Sr₂GeO₄ (I4/mmm) was studied in r2SCAN, where its volume equals 13 Å3/atom.
Within SevenNet-0 (machine-learned potential), SnSi₃CGe₃ (P3m1) is found to have a volume of 20 Å3/atom.
Within r2SCAN, NaInGeO4 (I-4) is found to have a volume of 16 Å3/atom.
AlMnCr (I4mm) was studied in TM, where its volume equals 12 Å3/atom.
Sc₂Te₃ (C2/c) (at p = 4 GPa) was studied in PBEsol, where its volume equals 26 Å3/atom. As measured, Sc2Te3 (Fddd) at ambient pressure has a volume of 29.41 Å³/atom (298 K, diffraction).
C15 NbCo2 (Fd-3m) was studied in SevenNet-0 (machine-learned potential), where its volume equals 13 Å3/atom. Experimentally, it has a volume of 12.95 Å³/atom (diffraction).
Sr₂SiGeO₆ (P2₁) was studied in r2SCAN+rVV10, where its volume equals 14 Å3/atom.
Within r2SCAN, Zn₂Be₂STe₃ (Pmm2) is found to have a volume of 23 Å3/atom.
AlTe (R3m) (at p = 4 GPa) was studied in PBEsol+D3(BJ), where its volume equals 26 Å3/atom.
Within LDA, Ga₄Mg (I4/m) is found to have a volume of 18 Å3/atom.
GaGe₂Sb (I-42d) was studied in r2SCAN, where its volume equals 26 Å3/atom.
Within r2SCAN+D4, GaCu₂BTe₄ (I-4) (-1% [100] uniaxial strain) is found to have a volume of 24 Å3/atom.